CaO (P63/mmc); r2SCAN; volume: 16.4 Å^3/atom; vs measured: CaO (Fm-3m): volume = 13.95 Å³/atom (298 K, diffraction)
AgAl2O2(PO4) (C2/c, no. 15); r2SCAN; volume: 11.9 Å^3/atom
Pd7Ag3 (C2/m, no. 12); r2SCAN; volume: 15.6 Å^3/atom
Pt2VGe (Pmma); r2SCAN; volume: 15.4 Å^3/atom
CuCrZrS4 (P2/m, no. 10); r2SCAN; volume: 18.3 Å^3/atom
Ca4Ag3Ga (Pmm2, no. 25); r2SCAN; volume: 26.5 Å^3/atom
Er2Co3Ge5 (C2/c, no. 15); r2SCAN; volume: 15.8 Å^3/atom
LaPtSn2 (Immm, no. 71); r2SCAN; volume: 24.9 Å^3/atom
Co5(TeO3)4Br2 (C2/c, no. 15); r²SCAN+U+rVV10; volume: 15.5 Å^3/atom
Sr(BrO3)2·H2O (C2/c, no. 15); r2SCAN; volume: 13.2 Å^3/atom
C10H8Cl2CuN2 (C2/c, no. 15); r²SCAN+rVV10; volume: 10.7 Å^3/atom; vs measured: volume = 11.10 Å³/atom (293 K, diffraction)
CaMg9Ag3 (C2/m, no. 12); r2SCAN; volume: 21.7 Å^3/atom